Simulation summary

1. Cu2In3Sb2 (C2/m): HSE12 theoretical VBM–CBM gap 0.0 eV
2. Cs2PoI6 (Fm-3m), +1.5% biaxial strain in the (110) plane: PET-MAD-S 1.6 (machine-learned potential) V/N 48 Å^3/atom [expt.: unstrained Cs2PoI6 (Fm-3m): volume = 45.52 Å³/atom (diffraction)]
3. In2BNP2 (Cm): SevenNet-l3i5 (machine-learned potential) (remark: without LO-TO splitting) highest Γ-point phonon frequency 866 cm⁻¹
4. La₄AlSbSe₂ (P2/m): r²SCAN V/N 32 Å^3/atom
5. AgCu₂PTe₄ (P1): r²SCAN formation energy per atom 0.0 eV/atom
6. MgVO3 (R-3), spins alternating (10-10) planes: PBEsol+SOC (remark: doubtful: it includes the strain energy of another functional's geometry) energy difference E − EFM (reference initialized as FM) 47.75 meV per V atom
7. C4H16Cl4FeN2 (P21/c), at 1 GPa: SevenNet-l3i5+D3(BJ) (machine-learned potential) (remark: without LO-TO splitting) highest Γ-point phonon frequency 3202 cm⁻¹
8. Sc₂MnAgC (P4/mmm): PBEsol+DMFT (remark: not the ground state) largest long-lived d-shell local moment in the paramagnetic state 1.697 μB, largest instantaneous d-shell moment m_inst 2.449 μB, m*/m_band 2.566
9. CdSiBr6 (R-3): PET-MAD-S 1.6 (machine-learned potential) elastic modulus C44 12.50 GPa, Poisson's ratio (Voigt–Reuss–Hill average) 0.292, polycrystalline longitudinal sound velocity 3.137 km s⁻¹, transverse elastic wave velocity in the polycrystal 1.701 km s⁻¹, Debye temperature from elastic wave velocities 188.2 K
10. CsCl-type IrAl, at p = 8 GPa: WC N(E) within ~0.2 eV of EF 0.281 states/eV per atom, average Fermi velocity 4.369 10⁵ m/s
11. C₆H₄ClNO (P2₁), +1% biaxial strain parallel to (100): rVV10 strain energy 0.173 meV atom⁻¹, average of the two in-plane principal stresses (tension taken as positive) 0.206 GPa
12. Nb₆CrOsRu₄ (Immm): PET-OMat-S (machine-learned potential) bulk modulus K 224 GPa
13. Au₂ZnIn₃ (Pn3̄m), in the Au₂Al₃Zn lattice: HSE12s theoretical VBM–CBM gap 0.0 eV
14. MnCo₂Ni₉ (I4/mmm), I4/mmm ordered phase, 67% dissimilar pairs: MEAM (force field) V/N 11 Å^3/atom
15. Mn₅In (Cmmm), +2% [010] uniaxial strain: MACE-MPA-0 (machine-learned potential) strain energy 1.262 meV atom⁻¹, σ (uniaxial, tension positive) 1.597 GPa
16. Ba₃CaPb₂O₈ (P3̄m1): HSE theoretical Eg (direct) 3.398 eV
17. Mg5BeSSe5 (R3): GGA-PBEsol (remark: without LO-TO splitting) highest Γ-point phonon frequency 454 cm⁻¹
18. ZrTiTa₁₂W₂ (Fm3̄), +2% [110] uniaxial strain: r²SCAN N(E) within ~0.4 eV of EF 0.905 states/eV per atom, strain energy 3.117 meV atom⁻¹, σ (uniaxial, tension positive) 2.755 GPa
19. GeO₂ (germanium dioxide) (Pbca), in the TiO₂ lattice: r²SCAN ⟨dNN⟩ 1.900 Å, average distance from the Ge site to its 6 nearest neighbors 1.950 Å
20. BeHg₃S₂Se₂ (R3m): HLE16 hole effective mass mh* harmonically averaged over directions 0.340 m_0
21. HgAlN₃O₆ (R3): MACE-MPA-0 (machine-learned potential) (remark: without LO-TO splitting) highest Γ-point phonon frequency 1409 cm⁻¹
22. MgTaOs₂ (P4/mmm): r²SCAN N(E) within ~0.2 eV of EF 0.642 states/eV per atom, average Fermi velocity 4.392 10⁵ m/s
23. PtNi₂CuCo₄ (P4mm): EAM (force field) lowest optical phonon frequency at Γ (imaginary shown as negative) 62.38 cm⁻¹
24. Hf₄Ru₃Co (Pmmm): r²SCAN net spin moment 0.2 Bohr magnetons per atom
25. AgZn₂GaO₄ (Aem2): SevenNet-0 (machine-learned potential) V/N 13 Å^3/atom
26. Cu₅Ge (R32): MACE-MPA-0 (machine-learned potential) elastic modulus C44 37.70 GPa, Poisson's ratio (Voigt–Reuss–Hill average) 0.360, polycrystalline longitudinal sound velocity 4.536 km s⁻¹, transverse elastic wave velocity in the polycrystal 2.119 km s⁻¹, Debye temperature from elastic wave velocities 305.8 K
27. Hf3BN2 (Immm): revTPSS N(E) within ~0.2 eV of EF 0.229 states/eV per atom
28. urea (CH₄N₂O), at p = 6 GPa: HSE06+D3 dilatation ΔV/V -17.00 %
29. HgZnSe2 (P63mc): GGA-PBEsol length of lattice vector a 4.152 Å, unit-cell parameter c 13.70 Å, mass density 6.883 g/cc, ⟨dNN⟩ 2.499 Å
30. Rh₁₀SnGe₅ (Pm): HSE N(E) within ~0.4 eV of EF 0.374 states/eV per atom
31. Mn₃CuAl₄ (Pmmm), -1.2% biaxial strain parallel to (001): GGA-PBEsol net spin moment 0.6 Bohr magnetons per atom
32. Pb₃ZnSe₂Te₂ (Pmm2): GGA-PBEsol formation energy per atom -0.4 eV/atom